Calculated properties

1. Fe₃NiB₂ (iron nickel boride) (Fmm2): PET-OMat-S (machine-learned potential) formation energy per atom -0.27 eV/atom
2. Sr3SSe2 (P-3m1), neutral S interstitial, 24-atom cell: SCAN calculated width of the largest electronic gap close to EF 2.638 eV, calculated energy gap between occupied and unoccupied states 2.638 eV
3. MgCd2Zn3O6 (Pm), neutral H interstitial, 24-atom cell, from the pure elements: DFT-PBEsol energy of formation 0.27 eV
4. Sn₂GeSi₅ (P3m1), neutral interstitial Si (Siᵢ), relative to the pure elements, supercell of 64 atoms: AM05 (remark: doubtful: it includes the strain energy of another functional's geometry) energy of formation 1.90 eV
5. NaCu₃ZrSe₂S₂ (Cmm2): DFT-r2SCAN (remark: doubtful: the cell is unstable against strain in DFT) bulk modulus K 44 GPa
6. GaAs (gallium arsenide) (Cmc2₁): DFT-PBEsol calculated band gap 0.43 eV; vs experimental value: GaAs (zincblende, F-43m): band gap = 1.42 eV (297 K, earlier measurement quoted from literature)
7. Hf₂ZrCo₂Si₃ (hafnium zirconium cobalt silicide) (Cmcm), neutral Si vacancy defect (Vac(Si)) (next to 2 Co, 4 Hf and 3 Zr), relative to the pure elements, supercell of 48 atoms: PET-MAD-S 1.6 (machine-learned potential) energy of formation 3.65 eV
8. Ba3Y2O6 (I4/mmm), (101) surface, 4.3 Å film: vdW-DF3-opt1 valence band maximum below the vacuum level 4.17 eV
9. Cu-Al-Sn compound Cu₁₄AlSn (Amm2): DFT-r2SCAN average DOS within approximately ±0.4 eV of the Fermi level 0.289 states/eV per atom
10. ZnHfN₂ (zinc hafnium nitride) (P3m1), Si substituting for N (Si(N)) (6-fold site), 1 in every 18 substituted: DFT (LDA) (remark: doubtful: it includes the strain energy of another functional's geometry) ΔE_sub 5.43 eV
11. VSnS4 (C2/m), sheet, 1 layer: HSE06+D3(BJ) (remark: doubtful: the cells may be in different spin or electronic states, so their differences needn't come from the stated change) maximum site-projected spin moment 1.118 μB
12. Hg₂InSe (mercury indium selenide) (C2/m), (010) surface plane, film thickness 10.2 Å: vdW-DF2 (remark: doubtful: it includes the strain energy of another functional's geometry) surface energy 0.39 J/m2